tin(IV) sulfide, 2D form, parallel-stacked bilayer, S on top of S
functional: DFT (LDA)
CBM depth below vacuum: 5.5 eV

ordered In0.5Ga0.5O, 2D form, 180°-twisted bilayer, O-on-O stacking
functional: PBE+D3(BJ)
remark: doubtful: the smearing may have much effect on the result
CBM depth below vacuum: 7.2 eV

AlGaInN3 [Pmm2], superlattice with a 2 + 2 repeat
functional: DFT (PBEsol)
enthalpy of formation: -0.7 eV per atom

Cd2Se3Zn [P3m1]
functional: DFT (PBEsol)
V/N: 26 Å^3/atom

GST-124, 2D form
functional: HSEsol
theoretical smallest valence-to-conduction band gap at the same k-point: 0.720 eV

dihafnium nitride [P42/mnm]
functional: DFT (PBEsol)
a-axis length: 5.294 angstrom
lattice parameter c: 3.226 angstrom
D_calc: 13.62 g/cm3
average nearest-neighbor distance: 2.212 angstrom
mean separation ⟨d⟩ between hafnium and its 3 closest neighbors: 2.220 angstrom

ordered In0.5Ga0.5S, 2D form, two monolayers stacked with a 180° twist, sulfur above indium
functional: r2SCAN+D3(BJ)
a-axis length: 3.711 angstrom
average nearest-neighbor distance: 2.429 angstrom
out-of-plane distance between the outermost atoms: 12.95 angstrom
centre-to-centre interlayer spacing: 8.057 angstrom

cubic strontium titanium oxide [Pm-3m]
functional: DFT (r2SCAN)
V/N: 12 Å^3/atom
observed: volume 11.85 Å³/atom (diffraction)

ordered Ga0.5Al0.5As [Cm]
functional: PET-MAD-S 1.6 (machine-learned potential)
V/N: 23 Å^3/atom

Co2MoTa4W [P4/mmm], superlattice with a 1 + 1 repeat
functional: MACE-MPA-0 (machine-learned potential)
enthalpy of formation: -0.1 eV per atom

epsilon-dititanium nitride
functional: LAK
remark: doubtful: it includes the strain energy of another functional's geometry
enthalpy of formation: -1.3 eV per atom
observed: formation enthalpy -397.4 kJ/mol, or -1.373 eV/atom (handbook value quoted as experimental)

MgZnCd2O4 [Cm], 1 + 1 superlattice
functional: DFT (PBE)
V/N: 14 Å^3/atom

rock-salt barium monoselenide [Fm-3m]
functional: CHGNet 0.3.0 (machine-learned potential)
V/N: 37 Å^3/atom
observed: volume 35.94 Å³/atom (diffraction)

Hg2Zn2TeSSe2 [P3m1], 3 + 3 superlattice
functional: SevenNet-l3i5 (machine-learned potential)
V/N: 28 Å^3/atom

PbI2, sheet
functional: DFT (LDA)
theoretical smallest valence-to-conduction band gap at the same k-point: 2.740 eV

ZrAsBr, sheet, two layers, parallel, As over As
functional: DFT (r2SCAN)
remark: doubtful
CBM depth below vacuum: 3.5 eV